Computed values

- rhombohedral LiBiNF (R3m): PBE+D3(BJ) volume per atom 14.4 A^3/atom
- hexagonal cesium manganese iodide (CsMnI$_{3}$) (P6$_{3}$/mmc), +3% biaxial strain in the (0001) plane: MACE-MPA-0 (machine-learned potential) volume per atom 44.9 A^3/atom; vs measured: unstrained CsMnI3 (P63/mmc): volume 40.42 Å³/atom (diffraction)
- trigonal Pb4HgSnTe6 (P-3m1, #164): r²SCAN+rVV10 volume per atom 32.6 A^3/atom
- rhombohedral ordered Ga$_{0.75}$Al$_{0.25}$Sb (R3m), +1% uniaxial strain along [0001]: PET-OMat-S (machine-learned potential) volume per atom 30.3 A^3/atom
- tetragonal Al$_{2}$NP (P-4m2), Pm order with 67% unlike pairs: PET-OMat-S (machine-learned potential) volume per atom 15.0 A^3/atom
- RbAsF6 (R-3), -2.4% uniaxial strain along [0001]: PBE+D3 (remark: doubtful: this method may have relaxed the cell to another structure than the given one) volume per atom 16.1 A^3/atom
- monoclinic In$_{4}$NPAs$_{2}$ (Cm), +2.4% biaxial strain in the (001) plane: DFT-PBEsol volume per atom 24.4 A^3/atom
- orthorhombic SbAlPAs (Pmm2): DFT-PBE volume per atom 23.0 A^3/atom
- monoclinic SnHfSiO$_{6}$ (P2), at 3 GPa: DFT-PBEsol volume per atom 19.2 A^3/atom
- orthorhombic TaCl$_{2}$I$_{2}$ (Immm): r²SCAN+D3(BJ) volume per atom 30.3 A^3/atom
- rhombohedral ordered Ge$_{0.2}$Si$_{0.8}$C (R3m): SevenNet-l3i5 (machine-learned potential) volume per atom 11.4 A^3/atom
- MnP-type nickel germanide, -0.75% uniaxial strain along [100]: PET-OMat-S (machine-learned potential) volume per atom 13.6 A^3/atom; vs measured: unstrained NiGe (Pnma): volume 13.40 Å³/atom (diffraction)